DFT results

compound, space group, system, functional, remark, result, lab value
CuGaSnSe4, I-4, -, r2SCAN, -, electronic part of the relative permittivity at the r²SCAN level 9.21, -
CsHg5Cl11, C2/m, -, PBE, -, computed minimum direct band gap 3.03 eV, -
Fe3V3Mo2O18, P21/m, -, r2SCAN, the magnetic order is undecided, net spin moment 0.0 μB/atom, -
LiGaSi2O6, Aea2, temperature: 1200, "PET-MAD, by heating in classical dynamics", -, "first structural phase transition temperature (change in average-structure symmetry, MD with a universal MLIP) 188 K", -
Sr3MgNb2O9, P-3m1, -, Slack's formula on r²SCAN's elastic constants, -, "κ_L (Slack, 300 K) 14.8 W/m·K", -
ordered HgSe0.25S0.75, Pm, "gap: HSE06, wavelength: 589, thickness: 500", "PBE with spin-orbit coupling, by independent particles and with the shift to HSE06's gap, at 589 nm", -, refractive index at 589 nm including spin-orbit coupling (for photon energies below the direct gap) 2.94; SOC-included birefringence at 589 nm (if the photon energy is less than the direct gap) 0.567, -
URhAl, P-62m, -, r2SCAN, -, net spin moment 0.0 μB/atom, "net moment = 0.35 μB/atom (at 2 K, by magnetometry, on a single crystal)"
Na2PtPb, P63/mmc, -, r²SCAN+rVV10, -, net spin moment 0.0 μB/atom, -